Computed values

Formula, Symmetry, Case, experiment, Theory, Remark, Result
anatase TiO2, -, "+2% uniaxial deformation along [001], cell otherwise fixed", "unstrained TiO2 (anatase, I41/amd): band gap = 3.2 eV (bulk value)", HSE06, -, computed band gap 3.7 eV
ScCuF4, R-3m, -, -, PBE, -, computed band gap 0.7 eV
wurtzite InP, P63mc, -, "InP (F-43m): formation enthalpy = -70.2 kJ/mol (298 K, tin solution calorimetry)", PBE+D3(BJ), -, heat of formation -0.2 eV per atom
V2S5, I4/mmm, -, -, r2SCAN, -, N(E) within ~0.2 eV of E_F 0.620 states/eV per atom
AlGaMnCr3, P4mm, -, -, r2SCAN, -, N(E) within ~0.2 eV of E_F 0.618 states/eV per atom
Bi2Se2Te, -, "2D form, under an in-plane biaxial strain of +0.8%", -, HSE06@PBE, -, computed band gap 1.6 eV
In2GaSb3, P3m1, -, -, PBE, -, volume 34 Å³ per atom
Ti2TaBa3O9, P4/mmm, uniaxial [110] strain of +1.5%, -, PBE, -, computed band gap 0.0 eV
wurtzite CdSe, -, uniaxial [0001] strain of +1%, -, PBE, without LO-TO splitting, highest-frequency Γ mode without LO–TO splitting 172 cm^-1
MnTe, P63/mmc, "-1.5% biaxial strain in (0001), no Poisson relaxation", -, PBEsol, doubtful, N(E) within ~0.2 eV of E_F 0.446 states/eV per atom
Ru2NbZrSi2, Pm, under an applied pressure of 2 GPa, -, PET-OMAD-S (machine-learned potential), -, volume 15 Å³ per atom
RbLaSn2S6, P4/mmm, -, -, PBE, doubtful: it includes the strain energy of another functional's geometry, heat of formation -0.8 eV per atom
SnGe3, P-3m1, -0.8% (0001) biaxial strain, -, LDA, -, E(ε) − E(0) 1.536 meV atom⁻¹; avg. in-plane stress (+ = tension) -1.274 GPa
wurtzite AlSb, P63mc, -1.5% biaxial strain in the (10-10) plane, unstrained AlSb (F-43m): highest zone-centre phonon = 319 cm⁻¹ (infrared reststrahlen reflectivity), LDA, without LO-TO splitting, highest-frequency Γ mode without LO–TO splitting 337 cm^-1
Al4CuCoO8, F-43m, -, -, MACE-MPA-0 (machine-learned potential), -, compression modulus 175 GPa
NbNi9Al2, P4/mmm, +0.75% uniaxial strain along [100], -, PBEsol, -, E(ε) − E(0) 0.319 meV atom⁻¹; uniaxial stress (tension positive) 1.373 GPa
Cu3Sn, P63/mmc, -3% biaxial strain in the (0001) plane, "unstrained Cu3Sn (Cmcm): volume = 14.29 Å³/atom (293 K, diffraction)", LDA, -, volume 13 Å³ per atom
GaLiAu, F-43m, fixed AuZnGa cell, -, MACE-MPA-0 (machine-learned potential), -, aggregate compressional wave velocity V_P 2.628 km s⁻¹; v_t (polycrystal) 0.759 km s⁻¹; Debye temperature (elastic) 96.04 K
4H-RuBaO3, P63/mmc, -, -, LDA, doubtful, N(E) within ~0.4 eV of E_F 0.601 states/eV per atom
HfCuN2, P3m1, uniaxial [0001] strain of -1.5%, -, LDA, doubtful, uniaxial stress (tension positive) -4.993 GPa
YSc2N3, P-3m1, -0.5% (0001) biaxial strain, -, PBEsol, -, a-axis length 3.240 Å; unit cell dimension c 7.994 Å; crystallographic density D_x 5.047 g cm⁻³; nearest-neighbor distance averaged over all atoms 2.281 Å; shortest center-to-vertex distance in the Y coordination polyhedron 2.361 Å; longest Y bond length in the first coordination shell 2.361 Å
TiSi, Cmmm, "+4.5% biaxial strain in the (001) plane, other dimensions held", -, PBE, -, nearest-neighbor distance averaged over all atoms 2.690 Å; shortest center-to-vertex distance in the Ti coordination polyhedron 2.690 Å; longest Ti bond length in the first coordination shell 2.916 Å
Sn3NbSe8, P-6m2, fixed NbMo3Se8 cell, -, r2SCAN, -, N(E) within ~0.4 eV of E_F 0.635 states/eV per atom
GaN, P63/mmc, under an applied pressure of 1.5 GPa, GaN (wurtzite) at ambient pressure: electron mass = 0.2 m_e (Gamma valley), mBJ, -, conduction-band effective mass 0.25 m_0